First-principles data

Within PBE, the neutral V_C defect in C2CrMo3N2 in P-6m2 (32-atom supercell, referenced to the pure elements) (remark: doubtful: it includes the strain energy of another functional's geometry) is found to have an E_f of 1.43 eV. The neutral P_As defect (site 2 of 2) in ordered GaP0.2As0.8 in Cm (periodic cell with 30 atoms) was studied in r²SCAN, where its mean outward relaxation of the nearest neighbours around the defect equals -0.063 Å and its max. displacement of host atoms equals 0.066 Å. Within PBEsol, BrZr in R-3m (remark: doubtful) is found to have a density of states within about 0.2 eV of the Fermi energy of 0.204 states/eV per atom. In8TeSeS6 in Cm was studied in PBE, where its length of lattice vector a equals 10.06 Å, its b equals 8.167 Å and its unit-cell parameter c equals 11.86 Å. a (010)-oriented Ge2PdRu surface in Pmn21 (slab thickness = 17.4 Å) was studied in r²SCAN, where its nearest-neighbor distance averaged over all atoms equals 2.482 Å, its vertical distance between the film's topmost and bottommost nuclei equals 16.43 Å and its smallest interatomic separation equals 2.456 Å. Within PBE, LiAg3Be4P4 in I4mm (remark: doubtful: the gap is so narrow that the bands may be crossed or inverted) is found to have a calculated Eg of 0.12 eV. a (0001)-oriented hexagonal Na3P surface (slab thickness = 17.5 Å) was studied in PET-MAD-S 1.6 (machine-learned potential), where its E_surf equals 0.38 J m-2. Within PBEsol, ordered Al0.5Ga0.5I3O9 in P3 is found to have an electron effective mass of 0.68 m0. Within PBEsol, a (100)-oriented CoLaSi surface in P4/nmm (slab thickness = 4.0 Å) is found to have an E_surf of 1.36 J m-2. A sheet of Cu2WP2Cl2 in Fmm2 (2 layers) was studied in r2SCAN+D3(BJ), where its cleavage energy equals 0.42 J m-2. The neutral V_Br defect in vacancy-ordered double perovskite Br6Cs2Pt (periodic cell with 36 atoms) was studied in HSE06@PBE, where its calculated largest gap near EF equals 1.511 eV, its calculated energy separation between the highest filled and lowest empty states equals 1.511 eV, its net spin magnetization integrated over the cell equals 1 μ_B and its largest single-site spin moment (m_max) equals 0.420 μ_B. When undoped Br6Cs2Pt (Fm-3m) is measured, the optical gap is 1.88 eV (powder). Within PBE, a (11-20)-oriented ordered InP0.2As0.4Sb0.4 surface in R3m (slab thickness = 6.7 Å) is found to have an electron affinity of 4.34 eV.